First-principles data

trigonal InGa2Al3N6 [P31m] / PET-MAD-S 1.6 (machine-learned potential) / ΔEf -1.04 eV per atom
Pt3SeS5, nanosheet, +1.5% equibiaxial in-plane strain / RPBE / calculated bandgap energy 1.72 eV
InGa2N3 [Cm], +1% biaxial strain in the (100) plane / GGA-PBE / length of lattice vector a 12.20 Å / b lattice parameter 3.362 Å / c-axis length 8.065 Å / density 6.173 g/cm3 / avg. NN distance rNN 2.007 Å / d_min(N–first shell) 1.958 Å
hexagonal TiCuSb [P63/mmc], at the lattice parameters of TiCuBi / r²SCAN / DOS near EF (about ±0.2 eV) 0.571 states/eV per atom / spin polarization P close to the Fermi level 41.74 % / maximum local spin moment 0.986 Bohr magnetons
trigonal ordered W0.5Mo0.5Al5 [P312] / LDA / DOS near EF (about ±0.4 eV) 0.180 states/eV per atom
TaVO5 [Cmmm] / r²SCAN / mean atomic volume 17.1 Å^3/atom [measured: TaVO5 (Pnma): volume 16.19 Å³/atom (diffraction)]
ordered Bi2Se1.5Te1.5, nanosheet / revTPSS / effective mass of electrons 0.10 m_0
hexagonal ZrSiC2 [P63mc], (0001)-plane biaxial strain: -2.4% / HSEsol / calculated bandgap energy 1.37 eV
monoclinic Pt2Ni2SiGe3 [Pm], (001)-plane biaxial strain: -2% / GGA-PBEsol / DOS near EF (about ±0.2 eV) 0.368 states/eV per atom / E(ε) − E(0) 9.009 meV per atom / direction-averaged in-plane stress σip (positive for tension) -5.028 GPa
rhombohedral ordered ZrS1.75Se0.25 [R3m] / SevenNet-l3i5 (machine-learned potential) / ΔEf -1.49 eV per atom
monoclinic Cu2ZnSnS3Se [C2] / PBE0 (remark: doubtful: it includes the strain energy of another functional's geometry) / energy relative to the P1 ordering with 50% unlike pairs 0.642 meV per atom
TiNbFe4 [P3m1] / GGA-PBE / mean atomic volume 12.9 Å^3/atom
YRh3C [Pm-3m], +3% uniaxial strain along [111] / PET-OMAD-S (machine-learned potential) / E(ε) − E(0) 7.690 meV per atom / σ_uniaxial (tensile > 0) 5.914 GPa
layered lithium cobalt dioxide [R-3m] / GW (G0W0 from PBE) / calculated bandgap energy 1.88 eV
tetragonal Cd3F2Br4 [I4/mmm], (001)-plane biaxial strain: +1.6% / rev-vdW-DF2 / calculated bandgap energy 1.68 eV
K2LiSbI6 [Fm-3m] / r²SCAN / directional harmonic mean hole mass ⟨1/mh*⟩⁻¹ 0.842 m_0